Bi$_{2}$FeAlO$_{6}$ (R-3, No. 148), ε$_{biax}$ = +1% in the (0001) plane by LDA+U -> mean electron mass 0.75 electron masses
PbZrO$_{2}$Se (P4/mmm, No. 123) by SevenNet-l3i5 (machine-learned potential) -> volume 19.5 Å³ per atom
Pb4C3Ge (Amm2) by DFT (PBEsol) -> density of states within about 0.2 eV of the Fermi level 0.188 states/eV per atom
PbI$_{2}$, 2D sheet by PW91 -> ionization potential 6.53 eV
CaPb$_{3}$I$_{8}$, 2D sheet, biaxial in-plane strain ε = +3% by DFT (PBE) -> energy relative to the unstrained cell 6.411 meV/atom, mean in-plane stress, positive in tension 0.519 N/m
YAlO$_{3}$ (R-3c, No. 167), -2.4% axial strain in the [0001] direction by PET-OMat-S (machine-learned potential) (remark: without LO-TO splitting) -> top optical phonon 755 cm⁻¹
8H-SiC, -3% axial strain in the [0001] direction by DFT (PBEsol) -> mean electron mass 0.38 electron masses [measured: unstrained SiC (α, P63mc): electron mass = 0.6 m_e (averaged effective mass)]
Ti4RuNi3Si4 (Pm) by optB86b-vdW -> density of states within about 0.4 eV of the Fermi level 0.708 states/eV per atom
NdFeCuSi$_{3}$ (P-6m2, No. 187) by PET-OMat-S (machine-learned potential) -> energy of formation -0.37 eV per atom
BaTiO3 (Amm2), -2.4% biaxial strain in the (001) plane by DFT (PBEsol) -> lattice constant a 3.860 Å, lattice constant b 5.519 Å, lattice constant c 5.753 Å, density 6.320 g/cm³, mean distance to the nearest neighbour 2.059 Å, shortest distance from Ba to its first shell of neighbours 2.739 Å [measured: BaTiO3 (Amm2): a = 3.99, b = 5.669, c = 5.682 Å (diffraction, on the paper's own axes); unstrained BaTiO3 (P4mm): density = 6.02 g/cm³ (300 K)]
TiTa$_{3}$Co$_{8}$ (P3m1, No. 156), -1.5% axial strain in the [0001] direction by DFT (PBE) -> density of states within about 0.4 eV of the Fermi level 1.347 states/eV per atom
Si$_{4}$CSn$_{3}$ (Pm, No. 6) by r2SCAN meta-GGA -> volume 22.0 Å³ per atom